Computed values

[WC] Li₂TaBiO₆ [R3], [0001]–[112̄0] shear strain: +1.5%: calculated smallest direct gap = 1.829 eV
[GW (G0W0 from PBEsol)] CuAu-ordered GaP₀.₅As₀.₅: calculated smallest direct gap = 1.802 eV [observed: GaP0.5As0.5 (alloy, F-43m): smallest direct gap 2.04 eV (polycrystal, 1e+17 carriers per cm³, 300 K, electroreflectance)]
[LDA] Pb5Se2I6 [C2/m]: calculated smallest direct gap = 1.527 eV
[PBEsol] ordered Si₀.₅Sn₀.₅ [P3m1], under biaxial strain of -2.25% in the (0001) plane, other dimensions fixed: calculated smallest direct gap = 0.581 eV
[LDA] SnBr₂ (tin dibromide) [P3̄m1], lattice fixed to that of GeBr₂: calculated smallest direct gap = 1.520 eV [observed: unstrained SnBr2 (Pnma): band gap 3.5 eV (single crystal, 300 K, optical absorption)]
[HSE06] Na₄AuI₂Cl [P1̄]: calculated smallest direct gap = 2.756 eV
[DSH] AsS₂ [C2/m]: calculated smallest direct gap = 2.304 eV
[HSE06@PBE] CsPbI₃ (caesium lead triiodide) [Cmcm], lattice fixed to that of TlPbI₃: calculated smallest direct gap = 2.871 eV
[HSE06] ordered ZrPtSn₀.₂₅Ge₀.₂₅Si₀.₅ [Pm]: calculated smallest direct gap = 1.544 eV, hole mass (harmonic mean over directions) = 0.411 m_e
[HSE06+D3(BJ)] C6I2N4S2 [P21/c], at 6 GPa: calculated smallest direct gap = 0.994 eV
[HSE12s] AlB₄N₅ [Imm2]: calculated smallest direct gap = 4.899 eV, median energy of the optical transitions = 13.07 eV
[PBEsol] ZnZrO₃ (zinc zirconate) [Pnma]: calculated smallest direct gap = 3.131 eV
[evGW0@r2SCAN] KLi₂InF₆ [R3̄]: calculated smallest direct gap = 10.43 eV
[HSE06] ordered Hf₀.₅Zr₀.₂₅Ti₀.₂₅O₂ [I4̄2m]: calculated smallest direct gap = 5.187 eV
[DSH] ScNbO4 [Cmmm], +1.6% uniaxial strain along [100]: calculated smallest direct gap = 4.356 eV [observed: unstrained ScNbO4 (monoclinic wolframite-type, P2/c): band gap 4.8 eV (powder, UV-vis diffuse reflectance)]
[HSE06] YTa₇O₁₉ (yttrium heptatantalate) [P6̄c2], +1.5% isotropic strain within the (0001) plane: calculated smallest direct gap = 4.782 eV
[rVV10] C₄H₁₂F₄O₂Se₂Sn₂ [P1̄]: calculated smallest direct gap = 3.692 eV
[PBEsol] ordered Cs₀.₅K₀.₅IO₃ [Pm], under biaxial strain of +1.5% in the (001) plane, other dimensions fixed: calculated smallest direct gap = 2.559 eV
[revPBE0] Ba₂Sc₂O₅ [P4/mmm]: calculated smallest direct gap = 3.805 eV
[HSE06] Cs2Na3Br5 [C2/m], on the lattice of Rb2Na3Br5: calculated smallest direct gap = 5.235 eV
[HSE06] KYS2 [R-3m]: calculated smallest direct gap = 4.109 eV, hole mass (harmonic mean over directions) = 0.568 m_e
[HSE06] AuScTe₂ [I4̄2d]: calculated smallest direct gap = 2.066 eV
[rVV10] C₇H₅P [Pc], P = 0.5 GPa: calculated smallest direct gap = 2.913 eV
[HSE06] ordered CdSi₀.₅Ge₀.₅P₁.₅As₀.₅ [P1]: calculated smallest direct gap = 1.909 eV
[HSE06+D3] C20H16 [P-1], at 4.5 GPa: calculated smallest direct gap = 3.576 eV, hole mass (harmonic mean over directions) = 2.378 m_e
[HSE06@PBE] ordered In₀.₆₂₅Ga₀.₃₇₅Se [P3m1], uniaxial [112̄0] strain of -1%: calculated smallest direct gap = 1.175 eV
[PBEsol] rutile SnO2 [P42/mnm] (remark: doubtful: two programs disagree under PBEsol): calculated smallest direct gap = 1.005 eV [observed: band gap 3.6 eV (bulk)]
[HSE06] NaTiSe₄ [P2₁/c], under biaxial strain of +3% in the (010) plane, other dimensions fixed: calculated smallest direct gap = 1.903 eV, energy relative to the unstrained cell = 8.101 meV/atom, mean in-plane stress, positive in tension = 1.592 GPa
[HSE06] ordered Cd₂Ge₀.₅Si₀.₅O₄ [P2/m], under biaxial strain of +2.4% in the (010) plane, other dimensions fixed: calculated smallest direct gap = 2.040 eV
[LDA] Al₄B₃As₇ [R3m], lattice fixed to that of Ga₄B₃As₇: calculated smallest direct gap = 0.677 eV
[LDA] CsNaOsO₄ [I4̄]: calculated smallest direct gap = 1.200 eV
[B1WC] ScPb₂TaO₆ [P2₁/c]: calculated smallest direct gap = 3.596 eV